* Mn3Co [P4/mmm]: PET-OMat-S (machine-learned potential) (remark: without LO-TO splitting) highest Γ-point phonon frequency 283 cm⁻¹
* Cd2SSe [P3m1, trigonal]: LDA (VWN) calculated direct gap E_g,dir 0.404 eV
* ReMoO6 [P4mm], on the lattice of WMoO6: SevenNet-l3i5 (machine-learned potential) elastic tensor component C44 39.32 GPa, Poisson's ratio (Voigt–Reuss–Hill average) 0.215, v_L (polycrystal) 5.561 km/s, speed of sound (shear waves, polycrystal) 3.350 km/s, Θ_D (elastic) 451.8 K
* YNbO4 (yttrium niobate) [I-4m2, tetragonal]: DFT-PBEsol cell volume per atom 15 Å³/atom [experimental value: YNbO4 (C2/c): volume 12.36 Å³/atom (diffraction)]
* Lu3TaO7 [Cmmm, orthorhombic]: MACE-MPA-0+D3(BJ) (machine-learned potential) cell volume per atom 13 Å³/atom
* Mg2Si [Fm-3m]: DFT (LDA) cell volume per atom 21 Å³/atom [experimental value: volume 21.34 Å³/atom (diffraction)]
* GeBi2Te4, two-dimensional structure, +1.5% equibiaxial in-plane strain: DFT-PBE ⟨d_NN⟩ 3.052 angstrom, geometric thickness (center to center of the outermost atoms) 11.17 angstrom, minimum first-shell distance around Ge 2.876 angstrom, first-shell Ge bond distance (max.) 2.876 angstrom
* Ag [Fm-3m], -1% uniaxial strain along [001]: SCC-DFTB (tight binding) density of states within about 0.2 eV of the Fermi energy 0.337 states/eV per atom, mean carrier speed at the Fermi energy 11.67 10⁵ m/s, energy difference ΔE with respect to the unstrained lattice 0.105 meV atom⁻¹, σ_uniaxial (tensile > 0) -0.199 GPa